DFT results

Zn6TeSO4 (space group Cm) by HSE06@PBE -> computed band gap 1.89 eV
InTe, two-dimensional (2D) nanosheet by HSE03 -> computed band gap 1.95 eV
AlAs, (110) surface, 14.2 Å film by PBEsol -> computed band gap 0.74 eV; vs experiment: bulk AlAs (F-43m): band gap 2.16 eV (approximate)
ZrO2 (space group Pca21), (100) surface, 7.9 Å film by LDA (remark: doubtful: the cells may differ in a second way, such as a distortion that only some of them made, so their differences needn't come from the stated change) -> computed band gap 3.49 eV; vs experiment: bulk ZrO2 (P21/c): band gap 5.5 eV
SiGe (space group Ama2) by WC -> computed band gap 0.43 eV; vs experiment: Si0.5Ge0.5 (alloy, amorphous): optical gap 1.43 eV (film, hydrogenated a-Si,Ge:H, about 50 at.% Ge, magnetron sputtered, Tauc plot)
Hg3Zn2Te5 (space group Imm2) by r2SCAN (remark: doubtful) -> computed band gap 0.20 eV
Mg4As2BrCl (space group P2/m) by PBE -> computed band gap 0.68 eV
2H-SnS2 (space group P-3m1), sheet, 4 layers by HSE06@PBE -> computed band gap 2.19 eV; vs experiment: SnS2 (P-3m1): band gap 2.27 eV (monolayer)
MgAg2Al (space group Fm-3m) by PBEsol -> computed band gap 0.00 eV
ZrTiO4 (space group Pmn21) by PBE -> computed band gap 2.14 eV; vs experiment: ZrTiO4 (alloy, Pbcn): band gap 3.65 eV (diffuse reflectance at room temperature)
rhombohedral Sb2Se3 (space group R-3m) by PBEsol+D3(BJ) -> computed band gap 0.00 eV; vs experiment: Sb2Se3 (orthorhombic, Pnma): band gap 1.2 eV (0 K, approximate)
AuInSn2 (space group P4/mmm) by PBE -> computed band gap 0.00 eV
Al4GeO8 (space group C2/m) by HSE06@PBE -> computed band gap 5.91 eV
Cd2SSe (space group R3m), (11-20) surface, 6.3 Å film by HSE06@PBE -> computed band gap 2.47 eV
β-Si3N4 by PBE+D3 -> computed band gap 4.19 eV; vs experiment: Si3N4 (c (cubic), Fd-3m): band gap 4.8 eV
Cs2AgInBrCl5 (space group I4mm) by HSE06 -> computed band gap 2.00 eV
Si3C2Sn (space group P3m1) by PBEsol -> computed band gap 0.00 eV
Ga3Al2AsSb4 (space group Imm2) by PBE0@PBE -> computed band gap 1.53 eV
HfZrSSe3 (space group Pm), two-dimensional (2D) nanosheet, 2 layers by HSE06@PBE -> computed band gap 1.25 eV
TiSnPtSe6 (space group Cm) by PBE+D3(BJ) (remark: doubtful: the gap is so narrow that the bands may be crossed or inverted) -> computed band gap 0.12 eV
MgS (space group P63mc) by PBEsol -> computed band gap 3.54 eV
Ga3AsN2 (space group Cmc21) by WC -> computed band gap 1.33 eV
HfTiSi4 (space group Amm2), (010) surface, 7.2 Å film by RPBE -> computed band gap 0.00 eV
NaLiCu2TiSe4 (space group P-42m) by PBE -> computed band gap 1.26 eV
anti-CdI2-type Ag2F, (11-20) surface, 7.6 Å film by r2SCAN+SOC -> computed band gap 0.00 eV; vs experiment: bulk Ag2F (hexagonal, P-3m1): band gap 0 eV (a metal, no gap)
Li4TeSeO8 (space group Amm2) by r2SCAN -> computed band gap 3.29 eV
CaI2 (space group Pnnm), (001) surface, 11.4 Å film by HSE06@PBE -> computed band gap 4.67 eV; vs experiment: bulk CaI2 (P-3m1): band gap 6.0 eV
KMgAs (space group P63mc) by revPBE+D3 -> computed band gap 0.57 eV
In3Ga3Se4Te2 (space group Cm), two-dimensional (2D) nanosheet, 2 layers by HSE06@PBE -> computed band gap 1.66 eV
MgCdTe2 (space group R3m), (11-20) surface, 4.6 Å film by HSE06 -> computed band gap 3.19 eV
Bi2Sb2Se3Te3 (space group Cm) by HSE06@PBE -> computed band gap 0.25 eV
ZnCl2 (space group Pna21), (100) surface, 6.4 Å film by PBEsol -> computed band gap 4.40 eV